DFT results

| compound | space group | system | observed | method | remark | computed band gap [eV] |
|---|---|---|---|---|---|---|
| LuSiNO2 | Imma | on the lattice of LuTiNO2 | - | DFT-r2SCAN | - | 1.95 |
| Al3GaBP5 | Cm, no. 8 | +2% strain along the [001] axis, no transverse cell relaxation | - | DFT-PBEsol | - | 0.95 |
| Pb2AlTaO6 | P4/mmm, no. 123 | fixed Pb2FeTaO6 cell | - | GW (G₀W₀@HSE06) | - | 3.23 |
| perfluoronaphthalene (C10F8) | - | external pressure of 1.5 GPa | - | DSH | - | 5.75 |
| Pb3Cd2S5 | I4/mmm, no. 139 | biaxially strained by -1.5% in the (100) plane | - | HISS+SOC | - | 0.65 |
| Ga4AlPN6 | R3 | on the lattice of Ga4AlBN6 | - | DFT-HSE06 | - | 2.58 |
| MnPdP | P-62m, no. 189 | - | - | HSE12s | not the ground state | 0.00 |
| Sc3Au2In | P4/mmm | - | - | MN12-SX | - | 0.00 |
| wurtzite-stannite Cu2ZnSnS4 | - | - | - | DFT-HSE06 | - | 1.41 |
| Zn2InSb2 | I4/mmm | - | - | WC | - | 0.00 |
| pyrochlore-type In2Si2O7 | - | - | - | DFT-HSE06 | - | 3.78 |
| Cu3Pd3In2SnSb | Pm, no. 6 | biaxially strained by +1% in the (001) plane | - | DFT-r2SCAN | - | 0.00 |
| C4H5N3O5 | P-1, no. 2 | - | - | HSE06+D3(BJ) | - | 3.66 |
| HgCdSe2 | P3m1 | - | - | DFT-r2SCAN | - | 0.00 |
| Na3Ba3As2Bi | P-62m, no. 189 | external pressure of 1.5 GPa | - | DD-r²SCANH | - | 1.59 |
| C32H34N2O2S2 | P-1, no. 2 | external pressure of 1.5 GPa | - | r²SCAN+D3(BJ) | - | 0.70 |
| Pb2SnSTe2 | I4/mmm, no. 139 | - | - | DFT-HSE06 | - | 0.58 |
| TeAsI | P21/m | -1.2% biaxial strain in the (100) plane | - | GW (G₀W₀@r²SCAN) | - | 1.43 |
| TiTa2W5 | Pm, no. 6 | - | - | HSE03 | - | 0.00 |
| CuO2F | C2221 | -3% biaxial strain in the (001) plane | - | r²SCAN+rVV10 | - | 0.00 |
| MnRhAs | P-62m, no. 189 | ferromagnetic alignment | - | DFT-r2SCAN | - | 0.00 |
| CrRu2ZnHg | Pmmn, no. 59 | - | - | DFT-PBEsol | - | 0.00 |
| Ni4PtAl3 | P4/mmm, no. 123 | - | - | LAK | - | 0.00 |
| C24H16 | P2_1, no. 4 | external pressure of 2 GPa | C24H16 (P21): optical gap = 2.21 eV (film, UV-vis absorption onset) | HISS | - | 1.38 |